DFT results

Q: What does r²SCAN+rVV10 give for Ti2SbTe2 (space group R-3m)?
A: The volume is 25 Å3/atom.

Task: estimate the r2SCAN result for cubic trivanadium silicide (remark: the magnetic order is undecided).
Answer: site magnetic moment (max.) 0.18 Bohr magnetons, saturation magnetization 0.17 T, unsigned degree of spin polarisation at EF 32 % and energy advantage of parallel spin alignment over the best alternative arrangement 4 meV per magnetic atom

Task: estimate the r²SCAN+rVV10 result for YSc6NI12 (space group R-3).
Answer: volume 31 Å3/atom

In experiments on NiCl2 (R-3m), the band gap is 4.7 eV (single crystal, 100 K, photoconductivity).
Task: estimate the HSE06 result for CdCl2-type nickel(II) chloride (space group R-3m).
Answer: calculated band gap 4.2 eV

Task: estimate the HSE06 result for alpha-zinc dichloride.
Answer: calculated direct band gap 5.59 eV

Task: estimate the r2SCAN result for KPdF3 (space group Fd-3m).
Answer: calculated direct band gap 1.90 eV

Task: estimate the r2SCAN result for Cs2K3Cu7P4 (space group P-3m1).
Answer: calculated band gap 1.3 eV

When HgSe (F-43m) is measured, the band gap is 0.0 eV (zero-gap material).
Q: What does HSE06 give for cinnabar-type mercuric selenide?
A: The calculated band gap is 1.4 eV.

Q: What does r2SCAN give for Ba3CoS5 (space group I4/mcm)?
A: The E_f is -1.7 eV per atom.

In the lab, FeSe2 (Pnnm) shows a volume of 16.58 Å³/atom (diffraction).
Q: What does r2SCAN give for pyrite-type iron diselenide?
A: The volume is 16 Å3/atom.

Task: estimate the r2SCAN result for Ni7Be6P2 (space group R-3m).
Answer: magnetization M 0.0 μ_B/atom

Q: What does r²SCAN+rVV10 give for titanium(IV) pyrophosphate (space group R-3)?
A: The magnetization M is 0.0 μ_B/atom.